Simulation summary

Compound	Symmetry	System	Method	Remark	Result	observed
CdAl4As4S	No. 160	under biaxial strain of +0.5% in the (10-10) plane	r²SCAN0	-	computed band gap 3.05 eV	-
VCo3Al2	No. 123	+2.4% axial strain along [001] at fixed cross-section	HISS	-	computed band gap 0.00 eV	-
In5N2P2As	R3m	-	r²SCAN+SOC	-	density of states within about 0.2 eV of the Fermi level 0.070 states/eV per atom	-
Cu2CdTiS2Se2	No. 5	-	HSE	-	computed band gap 1.57 eV	-
Sc2AlN3	P-3m1	+1.6% biaxial strain in the (0001) plane	sX-LDA	-	computed band gap 1.20 eV	-
Cs2Ga2Br3Cl3	No. 1	-	GGA-PBEsol	-	elastic Debye temperature 91.16 K	-
VTi2SiC4	No. 156	at the lattice parameters of TaTi2SiC4	r²SCAN+SOC	-	computed band gap 0.00 eV	-
Sr2AgAl	P4/mmm	-	LDA	-	formation energy -0.18 eV/atom	-
SrPdGe3	I4mm	-	GGA-PBEsol	-	volume 20.2 Å³/atom	-
YPb2SbO6	No. 12	under +1.5% shear between [001] and [010]	GGA-PBEsol	-	energy relative to the unstrained cell 0.643 meV/atom; shear stress 0.968 GPa	-
La5YAu4In2	No. 107	at the lattice parameters of La5YAu4Ag2	optB86b-vdW	doubtful: the average over energy may be far from the value at the Fermi level itself, and can even change the other way	density of states within about 0.4 eV of the Fermi level 0.893 states/eV per atom	-
HfSiO4	I41/amd	-	r²SCAN	-	lowest optical phonon at the zone centre (negative if imaginary) 144.5 cm⁻¹; mean lattice thermal conductivity at 300 K 20.25 W/(m K); lattice thermal conductivity across the c axis at 300 K 19.36 W/(m K); lattice thermal conductivity along the c axis at 300 K 22.04 W/(m K); mean lattice thermal conductivity at 300 K with a single isotope of each element 20.39 W/(m K)	thermal conductivity = 11 W/(m K) (polycrystal, 295 K)
FrLuSe2	P63/mmc	-	PET-MAD-S 1.6 (machine-learned potential)	-	elastic constant C44 14.31 GPa; Poisson's ratio (Hill average) 0.257; longitudinal speed of sound in a polycrystal 2.907 km/s; transverse speed of sound in a polycrystal 1.662 km/s; elastic Debye temperature 172.2 K	-
In2Au2Pd	P-3m1	-	MACE-MPA-0 (machine-learned potential)	-	formation energy -0.21 eV/atom	-
PtCo2	No. 63	-	rev-vdW-DF2	-	density of states within about 0.2 eV of the Fermi level 1.041 states/eV per atom; spin polarisation near the Fermi level -68.91 %; largest spin moment on one atom 1.766 μB	-
zinc-blende beryllium sulphide	No. 216	-	LC-ωPBE	-	computed band gap 8.85 eV	band gap = 5.5 eV